1. Mg3P2 [C2/m], -0.8% biaxial strain in the (001) plane: hybrid DFT (HSE06) calculated energy gap 2.0 eV; vs lab value: unstrained Mg3P2 (Ia-3): band gap = 1.6 eV (approximate value)
2. MgCdZn4Se6 [P3m1]: PBE0-1/3 calculated energy gap 3.3 eV
3. wurtzite CdO, started as Cmc21: hybrid DFT (HSE06) calculated energy gap 1.1 eV; vs lab value: CdO (Fm-3m): band gap = 0.84 eV (100 K, thermoreflectance)
4. AgScInAl [Pmmm], +1.5% uniaxial strain along [010]: hybrid DFT (HSE06) calculated energy gap 0.0 eV
5. Sc2S3 [Fddd], -1.6% uniaxial strain along [001]: DFT (LDA) calculated energy gap 0.8 eV; vs lab value: unstrained Sc2S3 (Fddd): band gap = 2.53 eV (powder, diffuse reflection spectroscopy)
6. Cu2BiSbS2Cl4 [Amm2]: hybrid DFT (HSE06) calculated energy gap 1.3 eV
7. NbMn2Te6 [C2/m]: r2SCAN+rVV10 calculated energy gap 0.0 eV
8. PdSn4 [Ccce], +2% biaxial strain in the (001) plane: DFT (LDA) calculated energy gap 0.0 eV
9. IAtCl2 [P-1], at 1 GPa: r2SCAN+D3(BJ) calculated energy gap 0.5 eV
10. Cu2CdSnS2Se2 [Pc]: evGW0@r2SCAN calculated energy gap 0.3 eV
11. Bi2VAsO8 [I-4], on the lattice of Y2VAsO8: hybrid DFT (HSE06) calculated energy gap 3.3 eV
12. CaSbO3 [R-3], +3% shear strain between [11-20] and [0001]: PBE0 calculated energy gap 3.2 eV
13. LiBaSrO6At [F-43m]: hybrid DFT (HSE06) calculated energy gap 2.7 eV
14. Mg2La2Sb2N [I4/mmm]: DFT (PBEsol) calculated energy gap 0.0 eV
15. CsLuCdSe3 [Cmcm]: HSE06@PBE calculated energy gap 3.0 eV
16. Ga2Al2B3As7 [R3m], at 10 GPa: BEEF-vdW calculated energy gap 0.3 eV
17. La8P4Se2S [C2/m]: HSE12+SOC calculated energy gap 0.0 eV
18. CuAu2In2 [P-3m1]: v2-sregTM calculated energy gap 0.0 eV
19. Ba5Sr3Ca2Zn2 [I4mm], I4mm order with 53% unlike pairs: DFT (r2SCAN) calculated energy gap 0.0 eV
20. SrCuInS3 [Cmcm], -1% uniaxial strain along [001]: hybrid DFT (HSE06) calculated energy gap 1.6 eV
21. Ni3Sb2 [Ibam], on the lattice of Pd3Sb2: HSEsol calculated energy gap 0.0 eV
22. Ca2Fe2Cu [Immm]: AM05 (remark: not the ground state) calculated energy gap 0.0 eV
23. Au2Bi2O2SSe [P4mm], on the lattice of Ag2Bi2O2SSe: TASK calculated energy gap 0.5 eV
24. CsRbMgH4 [Cmcm]: hybrid DFT (HSE06) calculated energy gap 4.1 eV